Computed values

HfTi3O8 in #166 (on the lattice of HfZr3O8) was studied in r²SCAN, where its calculated band gap equals 1.56 eV.

Within revTPSS, TaSbO5 in Pmmm is found to have a calculated band gap of 0.90 eV.

TiWO5 in #107 was studied in revPBE, where its calculated band gap equals 0.67 eV.

Na3Sb (sodium antimonide) in #25 (on the lattice of Ag3Sb) was studied in LDA, where its calculated band gap equals 0.00 eV. Measurements on Na3Sb (hexagonal, Na3As type, P63/mmc) find a band gap of 1.1 eV (n-type).

Within optB88-vdW, TiMoS3Se in P3m1 is found to have a calculated band gap of 0.00 eV.

Within PBEsol, GeS (germanium monosulfide) in #160 is found to have a calculated band gap of 0.26 eV. Experiment gives GeS (phase not stated) a band gap of 1.65 eV (indirect, bulk).

Within PBEsol, CrNbCSi in #160 (+1% biaxial strain in the (0001) plane) is found to have a calculated band gap of 0.00 eV.

HfZrTi2Si8 in C222 was studied in PBEsol, where its calculated band gap equals 0.00 eV.

MgSnO3 (magnesium metastannate) in #148 (R-3 order with 38% unlike pairs) was studied in HSE06@PBE, where its calculated band gap equals 3.28 eV. Measurements on MgSnO3 (phase not stated) find an optical gap of 3.38 eV (film, direct allowed, spray-deposited from 1:1 Mg:Sn solution, annealed at 500 C, Tauc plot).

Within HSE06, Pb2HfSnO6 in #123 is found to have a calculated band gap of 3.59 eV.

Heusler MnNi2Ge was studied in SCAN, where its calculated band gap equals 0.00 eV.

Within r²SCAN, VTa2NbS8 in #47 (-1% biaxial strain in the (001) plane) is found to have a calculated band gap of 0.00 eV.

Within HSE06@PBE, a nanosheet of HfS2 (hafnium disulphide) (-1.5% biaxial strain in its plane) is found to have a calculated band gap of 2.07 eV.

MgZn7O8 in Amm2 was studied in r²SCAN, where its calculated band gap equals 1.40 eV.

Within PBEsol, Pt6GeSi2 in #174 (-1% uniaxial strain along [0001]) is found to have a calculated band gap of 0.00 eV.

Rb2SeCl3I3 in #160 (at 6 GPa) was studied in PBE+D3(BJ), where its calculated band gap equals 0.54 eV.

Within PBE, HfPbSi4N8 in #6 is found to have a calculated band gap of 1.06 eV.

In6PAs4Sb in Pm (+1% biaxial strain in the (001) plane) was studied in r²SCAN, where its calculated band gap equals 0.00 eV.

hexagonal lanthana was studied in PBE0, where its calculated band gap equals 6.10 eV. Measurements on it find a band gap of 5.5 eV (optical edge).

InGaZnO4 in R3m (-3% uniaxial strain along [0001]) was studied in LDA, where its calculated band gap equals 1.41 eV. Experimentally, unstrained InGaZnO4 (R-3m) has a band gap of 3.27 eV (powder, optical gap).

Pt2Ga in #189 was studied in rev-vdW-DF2, where its calculated band gap equals 0.00 eV.

A nanosheet of W3MoSe8 (on the lattice of W3MoS8) was studied in PBEsol, where its calculated band gap equals 1.40 eV.

Within PBEsol, GaBP2 in #160 is found to have a calculated band gap of 0.30 eV.

MgCdCuO3 in #63 was studied in rSCAN, where its calculated band gap equals 0.00 eV.

Si5Ge7 in #143 was studied in PBE, where its calculated band gap equals 0.16 eV.

A nanosheet of MoReSe4 (+1% biaxial strain in its plane) was studied in PBEsol, where its calculated band gap equals 0.00 eV.

Within PBE, Cu3In5Al in P3m1 is found to have a calculated band gap of 0.00 eV.

Ba3Y2O6 in #139 was studied in optB86b-vdW, where its calculated band gap equals 2.61 eV.

Cs2Rb2Cl3Br in #99 (+1.6% biaxial strain in the (100) plane, other dimensions held) was studied in B3LYP, where its calculated band gap equals 5.98 eV.

WTi3 in #166 was studied in PBEsol, where its calculated band gap equals 0.00 eV.

HgZn3Te4 in #38 (-2% uniaxial strain along [010]) was studied in LDA, where its calculated band gap equals 0.73 eV.

Within PBEsol, Ba2Ag2CS in #187 is found to have a calculated band gap of 0.00 eV.